When beta-SbO2 is calculated with PBEsol, at 300 K with vibrations, the PBEsol volume at room temperature including vibrational effects is 12.98 Å³/atom. In experiments on it, the volume is 12.66 Å³/atom (diffraction).